rutile GeO2 [P42/mnm] (+2.4% biaxial strain in the (001) plane, other dimensions held) was studied in GGA-PBE (remark: without LO-TO splitting), where its maximum zone-center phonon frequency (no LO-TO splitting) equals 735 cm⁻¹. Measurements on unstrained GeO2 (rutile-type, P42/mnm) find a highest zone-centre phonon of 873 cm⁻¹ (300 K, micro-Raman spectroscopy).
Within GGA-PBE, WVO4 [P2/m] (+1.5% uniaxial strain along [001], other dimensions held) is found to have an average nearest-neighbour interatomic distance of 1.980 angstrom, a smallest first-neighbour distance of vanadium of 1.991 angstrom and a maximum first-shell bond length around vanadium of 2.022 angstrom.
Within PET-MAD-S 1.6 (machine-learned potential), MoW2N3 [P-62c] is found to have a c44 of 93.95 GPa, a Poisson's ratio (Voigt–Reuss–Hill average) of 0.326, a speed of sound (longitudinal, polycrystalline) of 5.988 km/s, a v_t (polycrystal) of 3.045 km/s and a Debye temperature (elastic) of 470.1 K.
Within optB88-vdW, B2 FeRh [Pm-3m] is found to have an atomic volume of 13.5 Å³ per atom. In the lab, it shows a volume of 13.41 Å³/atom (diffraction).
HfZrO4 [P-4m2] was studied in SCAN, where its enthalpy of formation equals -3.85 eV atom⁻¹.
Within HSE, a sheet of CuCl is found to have a theoretical energy gap of 3.28 eV.
MgZn2O3 [P3m1] was studied in r²SCAN, where its theoretical E_g (direct) equals 1.855 eV. When MgZn2O3 (alloy, P63mc) is measured, the band gap is 3.99 eV (film, optical transmission).
Within r²SCAN, dolomite (CaMgC2O6) is found to have an enthalpy of formation of -2.36 eV atom⁻¹. In the lab, it shows a formation enthalpy of -2324.5 kJ/mol (dolomite, 298 K).
Within PBE0, ScGaN2 [P3m1] is found to have a theoretical energy gap of 4.10 eV.
Within PET-OMat-S (machine-learned potential), B2 PdTi [Pm-3m] is found to have an atomic volume of 16.0 Å³ per atom. In the lab, it shows a volume of 16.08 Å³/atom (diffraction).
Within PBE+D3(BJ), TaW3S8 [Cm] (+1% biaxial strain in the (100) plane) is found to have a total energy per atom referenced to zero strain of 2.766 meV atom⁻¹ and a mean in-plane stress σ_∥ (positive = tensile) of 2.727 GPa.
gamma-Si3N4 (-1.2% biaxial strain in the (001) plane) was studied in GFN1-xTB (tight binding), where its CBM effective mass equals 1.03 mₑ. When Si3N4 (amorphous) is measured, the electron mass is 0.5 m_e (film, approximate value).
Within LAK, ScNbO4 [P-4m2] is found to have an enthalpy of formation of -3.22 eV atom⁻¹.
MnFe4B2Si [I4/mcm] was studied in GGA-PBE, where its enthalpy of formation equals -0.37 eV atom⁻¹.
Within GGA-PBEsol, a 2D sheet of Tl2O (-1.5% biaxial strain in its plane) is found to have a VBM depth below vacuum of 4.87 eV.
β-Sn3N4 (+1% biaxial strain in the (11-20) plane) was studied in GGA-PBE, where its total energy per atom referenced to zero strain equals 1.647 meV atom⁻¹ and its mean in-plane stress σ_∥ (positive = tensile) equals 1.601 GPa.
SnSiGe2 [P3m1] was studied in MACE-MPA-0 (machine-learned potential), where its enthalpy of formation equals 0.08 eV atom⁻¹.
Within GGA-PBEsol, CaSrSn2Se6 [Imm2] is found to have an enthalpy of formation of -0.85 eV atom⁻¹.
Within MACE-MPA-0 (machine-learned potential), Ag9CuIn2Sn4 [Cm] is found to have a softest optical mode frequency at q = 0 (negative if unstable) of 31.36 cm⁻¹.
SnGe3 [P-3m1] (+1.5% biaxial strain in the (0001) plane) was studied in GGA-PBE (remark: without LO-TO splitting), where its maximum zone-center phonon frequency (no LO-TO splitting) equals 254 cm⁻¹.
Within GGA-PBE, a 2D sheet of SnGePCl (+2.25% biaxial strain in its plane) (remark: doubtful: the k-points may have missed a band edge, or a crossing of bands) is found to have a CBM effective mass of 0.58 mₑ.
Within GGA-PBE, Ca6AuAl [C2/m] is found to have a density of states N(E) averaged over approximately E_F ± 0.2 eV of 1.017 states/eV per atom.
Within GGA-PBE, YLuAl2O6 [R3] (remark: doubtful) is found to have a mean bond length between the Y site and its 6 nearest neighbours of 2.376 angstrom.
HfZr3Se8 [Pm] was studied in LDA (remark: doubtful: it includes the strain energy of another functional's geometry), where its enthalpy of formation equals -1.32 eV atom⁻¹.
Within GGA-PBE, ZrSiGe2 [P3m1] is found to have an atomic volume of 25.1 Å³ per atom.
hcp Ti was studied in GGA-PBEsol, where its atomic volume equals 16.7 Å³ per atom. Measurements on it find a volume of 17.66 Å³/atom (diffraction).
perovskite KMgF3 (+2% biaxial strain in the (001) plane) was studied in GGA-PBEsol, where its atomic volume equals 13.0 Å³ per atom. As measured, unstrained KMgF3 (Pm-3m) has a volume of 12.70 Å³/atom (diffraction).
orthorhombic tridymite (SiO2) [C2221] (+4.5% uniaxial strain along [010], other dimensions held) was studied in GGA-PBEsol (remark: doubtful), where its m_h* (harmonic average over directions) equals 2.262 mₑ.
CdSiAs2 [R3m] (+2.4% biaxial strain in the (0001) plane) was studied in PET-MAD-S 1.6 (machine-learned potential), where its atomic volume equals 25.8 Å³ per atom.
Within PBE0@PBE, GaAl4As5 [Imm2] is found to have a theoretical E_g (direct) of 2.744 eV.
Na8CrO6 [P63cm] was studied in PBE+U, where its total magnetic moment per atom equals 0.13 μB per atom.
Within PET-OMat-S (machine-learned potential), Ti3Mn3InAs [Amm2] is found to have a softest optical mode frequency at q = 0 (negative if unstable) of -29.00 cm⁻¹.